Calculated properties

## orthorhombic SrO2 (strontium peroxide) (Cmcm, no. 63)
r2SCAN results
calculated smallest direct gap: 3.354 eV

## rhombohedral MoV6 (R-3, no. 148), biaxially strained by -1.5% in the (0001) plane
r2SCAN results
volume: 13.5 Å³ per atom

## rock-salt strontia
r2SCAN+rVV10 results
volume: 17.0 Å³ per atom
experiment: volume 17.19 Å³/atom (298 K, diffraction)

## tetragonal BaNaSeF (P4/nmm, no. 129)
N12 results
remark: without LO-TO splitting
highest zone-center phonon frequency: 282 cm⁻¹

## ZrMoS3Te (P3m1)
rVV10 results
remark: without LO-TO splitting
highest zone-center phonon frequency: 408 cm⁻¹

## tetragonal HgCs2GeSe4 (I-42m, no. 121)
optB88-vdW results
remark: doubtful: it includes the strain energy of another functional's geometry
formation energy: -0.73 eV per atom

## orthorhombic Pt5CoMo2 (Amm2, no. 38)
EAM (force field) results
bulk modulus: 218 GPa

## tetragonal SrBa3Cl4Br4 (I4mm, no. 107)
PBEsol results
transverse speed of sound in a polycrystal: 1.710 km/s
elastic Debye temperature: 178.2 K

## PdIn2 (Fm-3m)
LDA results
density of states within about 0.2 eV of the Fermi level: 0.363 states/eV per atom
mean Fermi velocity: 11.96 10⁵ m/s

## α-As2Te3 (C2/m), +2% biaxial strain in the (001) plane, other dimensions held
PET-MAD-S 1.6+D3(BJ) (machine-learned potential) results
energy relative to the unstrained cell: 3.747 meV/atom
mean in-plane stress, positive in tension: 0.973 GPa

## orthorhombic PtRhWV (Pmmm, no. 47)
HSE06 results
remark: without LO-TO splitting
highest zone-center phonon frequency: 244 cm⁻¹

## orthorhombic Si2N2O (disilicon dinitride oxide) (Cmc2_1, no. 36), biaxially strained by -0.8% in the (100) plane
PET-MAD-S 1.6 (machine-learned potential) results
energy relative to the unstrained cell: 1.356 meV/atom
mean in-plane stress, positive in tension: -2.261 GPa

## Pb2SnSTe2 (P3m1), -0.8% biaxial strain in the (0001) plane
PBEsol results
energy relative to the unstrained cell: 0.843 meV/atom
mean in-plane stress, positive in tension: -0.570 GPa

## orthorhombic Ni2GeSi (Pmc2_1, no. 26)
HSE12+SOC results
density of states within about 0.2 eV of the Fermi level: 0.192 states/eV per atom

## tetragonal Al2ZnAuY (I4mm, no. 107)
PBEsol results
elastic constant C33: 148.1 GPa
elastic constant C44: 53.30 GPa
Poisson's ratio (Hill average): 0.304
longitudinal speed of sound in a polycrystal: 4.714 km/s
transverse speed of sound in a polycrystal: 2.503 km/s
elastic Debye temperature: 314.2 K

## monoclinic Sn2Sr3BaTe6 (Cm, no. 8)
PBEsol results
remark: doubtful
static dielectric constant: 24.8

## monoclinic AlGaO3 (P2_1/m, no. 11)
MACE-MPA-0 (machine-learned potential) results
volume: 11.1 Å³ per atom

## monoclinic Bi3Y3La3Te2Se (Cm, no. 8), pressurized to 4 GPa
r2SCAN results
volume: 30.1 Å³ per atom

## tetragonal CuPt4 (I4/mmm, no. 139)
PET-OMat-S (machine-learned potential) results
formation energy: -0.06 eV per atom

## Pd3TeSe5 (P3m1), on the lattice of Pt3TeSe5
LDA results
density of states within about 0.2 eV of the Fermi level: 0.480 states/eV per atom

## orthorhombic GaZn2LaGe (Imm2, no. 44)
PET-MAD-S 1.6 (machine-learned potential) results
lowest optical phonon at the zone centre (negative if imaginary): 40.10 cm⁻¹

## SrAgSn (P63/mmc)
SOGGA results
formation energy: -0.48 eV per atom

## cubic Ir3Cr (Pm-3m, no. 221), +1% uniaxial strain parallel to [111]
PBEsol+DMFT results
calculated band gap: 0.00 eV

## YGaCO (R-3m), -3% uniaxial strain along [1-100]
PBEsol results
calculated band gap: 0.62 eV

## CdGaSbS (R3m)
PBEsol results
volume: 26.6 Å³ per atom

## rhombohedral Cd5SSe3Te (R3m, no. 160)
PBEsol results
density of states within about 0.2 eV of the Fermi level: 0.176 states/eV per atom

## cubic Sc6Mg2N (Fm-3m, no. 225)
PBEsol results
remark: without LO-TO splitting
highest zone-center phonon frequency: 415 cm⁻¹

## hexagonal MgBaAs2 (P-6m2, no. 187)
LAK results
remark: doubtful: it includes the strain energy of another functional's geometry
formation energy: -0.77 eV per atom

## tetragonal ZnCuSr2O4 (P4/mmm, no. 123)
PBEsol+DMFT results
remark: doubtful: the run may have ended in a false, metastable or unconverged electronic or spin state
calculated band gap: 0.33 eV

## rhombohedral CaSrPBr (R3m, no. 160)
RPA@r2SCAN results
formation energy: -1.81 eV per atom

## chalcopyrite CuBSe2, -3% uniaxial strain parallel to [110]
r2SCAN results
mean transverse strain: 0.784 %

## RuPdSi (F-43m)
PBEsol results
formation energy: -0.44 eV per atom